Simulation summary

Compound & Space group & System & Method & Atomic volume [Å^3/atom] & experiment \\
\hline
Na6LiCuS4 & C2/m & - & GGA-PBEsol & 22.3 & - \\
Tl$_{2}$Ga$_{2}$SeTe$_{3}$ & Cmcm, No. 63 & - & PET-OMat-S (machine-learned potential) & 31.4 & - \\
wurtz-stannite Li$_{2}$CdSnS$_{4}$ & - & - & r²SCAN & 22.8 & volume = 22.48 Å³/atom (296 K, diffraction) \\
CuPt-ordered InGaP$_{2}$ & R3m, No. 160 & - & GFN1-xTB (tight binding) & 24.1 & - \\
NiSi2 & Fm-3m & -1.5% uniaxial strain along [001] & GGA-PBEsol & 13.0 & unstrained NiSi2 (Fm-3m): volume = 13.17 Å³/atom (diffraction) \\
Mg$_{3}$Au & P6$_{3}$/mmc, No. 194 & -1.6% (0001) biaxial strain & optB88-vdW & 20.0 & unstrained Mg3Au (P63/mmc): volume = 19.72 Å³/atom (diffraction) \\
CaTiCo$_{10}$ & P6/mmm, No. 191 & - & PET-OMat-S (machine-learned potential) & 13.1 & - \\
HgZnS$_{2}$ & P3m1, No. 156 & under uniaxial strain of +0.8% in the [0001] direction & PET-MAD-S 1.6 (machine-learned potential) & 22.7 & - \\
AlBNAs & P-6m2 & - & PBE+D3(BJ) & 14.9 & - \\
TiTaAg2 & P2/m & - & r²SCAN+rVV10 & 17.0 & - \\
MgO & P4/mmm & - & LDA & 15.3 & MgO (Fm-3m): volume = 9.34 Å³/atom (diffraction) \\
InGaS$_{2}$ & P3m1, No. 156 & - & LDA & 22.7 & - \\